Computed values

cubic Mg6TiO8 (Fm-3m); r²SCAN+rVV10; calculated band gap: 4.13 eV
BaMgAg2Al (F222), I-4m2 order; r2SCAN meta-GGA; calculated band gap: 0.00 eV
Li3SbO4 (I4/mmm); GW (G0W0@r²SCAN); calculated band gap: 4.15 eV
rhombohedral Pr2SeH4 (R-3m); PBEsol+SOC; calculated band gap: 0.00 eV
cubic SrMgYTaO6 (F-43m), same cell size and shape as BaMgYTaO6; rMS-RPBEl; calculated band gap: 3.37 eV
SiGe4 (R-3m), +2% biaxial strain in the (11-20) plane; r2SCAN meta-GGA; calculated band gap: 0.21 eV [measured: unstrained Ge0.8Si0.2 (diamond, random alloy, Fd-3m): band gap = 0.85 eV (300 K)]
tetragonal LiZrCoPb (P4_222); HSE06 hybrid DFT; calculated band gap: 0.00 eV
tetragonal tetrabromogermane (I-42m), at 3 GPa; RS-DDH; calculated band gap: 4.76 eV
chalcopyrite zinc germanium diarsenide (I-42d), at 2 GPa; r²SCAN0; calculated band gap: 1.97 eV [measured: ZnGeAs2 (I-42d) at ambient pressure: band gap = 1.15 eV]
InGa4AsPSb3 (P1), on the lattice of InAl4AsPSb3; r2SCAN meta-GGA; calculated band gap: 0.23 eV
monoclinic bismuth selenide iodide (P2_1/m), +0.5% (100) biaxial strain; HSE06+D3(BJ); calculated band gap: 1.88 eV [measured: unstrained BiSeI (Pnma): band gap = 1.29 eV (powder, diffuse reflectance)]
tetragonal UWN4 (P4/mmm), +1% (001) biaxial strain; r2SCAN meta-GGA; calculated band gap: 0.00 eV
monoclinic BaAgNiAl5 (C2/m), -1.5% axial strain in the [010] direction; r2SCAN meta-GGA; calculated band gap: 0.00 eV
orthorhombic Pb2Sn2SeS3 (Cmmm), +0.5% axial strain in the [001] direction; N12; calculated band gap: 0.00 eV
monoclinic Al5InN6 (P2/m); WC; calculated band gap: 3.36 eV
rhombohedral digallium trisulfide (R-3m), at 3 GPa; HSE06+D3(BJ); calculated band gap: 0.68 eV [measured: Ga2S3 (Cc) at ambient pressure: band gap = 3.2 eV]
orthorhombic tantalum digermanide (Fddd); r2SCAN meta-GGA; calculated band gap: 0.00 eV [measured: TaGe2 (phase not stated): band gap = 0 eV (metallic, no gap)]
rhombohedral Sn2Mg3S4Se (R3m); HSE06 hybrid DFT; calculated band gap: 0.73 eV
monoclinic LiBi4Nb3O14 (C2/c); DFT (PBEsol); calculated band gap: 2.72 eV [measured: band gap = 3.0 eV]
hexagonal YbPdAs (P-62m); DFT (PBEsol) (remark: 4f levels left out); calculated band gap: 0.00 eV
orthorhombic Cs3AuGe4 (Pmmn), -1.5% axial strain in the [010] direction; r2SCAN meta-GGA; calculated band gap: 1.10 eV
orthorhombic W2Co3PtNi2 (Pmm2), -0.75% axial strain in the [001] direction; HSE06 hybrid DFT; calculated band gap: 0.00 eV
monoclinic Pb4Cd2TeSSe4 (C2), -0.8% (100) biaxial strain; HSE06 hybrid DFT; calculated band gap: 0.71 eV
monoclinic FeCoNi4 (P2_1/m); HSE06 hybrid DFT; calculated band gap: 0.00 eV
wurtzite ZnS (P63mc); optB86b-vdW; calculated band gap: 2.10 eV [measured: band gap = 3.91 eV (2H, 2 K, gap at Gamma)]
orthorhombic HfW2VO8 (C222), same cell size and shape as HfTi2VO8; HSE06 hybrid DFT; calculated band gap: 0.00 eV
monoclinic HfTa4Fe (C2/m); PBEsol+DMFT; calculated band gap: 0.00 eV
triclinic H3Se2 (P1), at 3 GPa; B3LYP; calculated band gap: 3.35 eV
monoclinic Ge6SSe2Te3 (C2/m), at 1 GPa; HSE06@PBE; calculated band gap: 0.48 eV
monoclinic HfSnPt2S8 (P2/m), same cell size and shape as HfSnPt2Se8; DFT-LDA; calculated band gap: 0.72 eV
BaSrCaLaTe4 (P2/m); HISS; calculated band gap: 0.00 eV
cubic CaCo3V4O12 (Im-3); DFT (PBEsol); calculated band gap: 0.00 eV